* Cs3RbCl4 (space group Cmmm), +2% uniaxial strain along [010]: PBE energy relative to the unstrained structure 0.937 meV atom⁻¹, longitudinal stress in uniaxial tension (+) or compression (−) 0.638 GPa
* Ga₃AlAs₄ (space group Pm): PBEsol average volume per atom 23.0 Å³/atom
* W₄Se₅Te₃ (space group Cm), +3.6% shear strain between [100] and [010]: PBE+D3(BJ) (remark: doubtful) effective mass of electrons 0.43 m_0
* Ga₃AlSb₄ (space group P3m1), +1.5% shear strain between [1-100] and [11-20]: PBE energy relative to the unstrained structure 0.479 meV atom⁻¹, shear stress 0.390 GPa
* InS (space group P-6m2): r2SCAN+rVV10 average volume per atom 26.3 Å³/atom; vs expt.: InS (Pnnm): volume 23.29 Å³/atom (diffraction)
* MgCdW2O8 (space group P2), on the lattice of MgZnW2O8: PBE average nearest-neighbor distance 1.889 Å, mean Cd-site bond distance (CN = 6) 2.221 Å
* MnGa2O4 (space group Fd-3m): LAK maximum atom-resolved spin moment 4.452 μ_B; vs expt.: ordered moment 3.6 μB (spinel, for Mn, Mn2+ on tetrahedral A sites, neutron diffraction)
* Cu₂InScO₄ (space group P3̄m1), +0.75% biaxial strain in the (11-20) plane: PBE average volume per atom 13.8 Å³/atom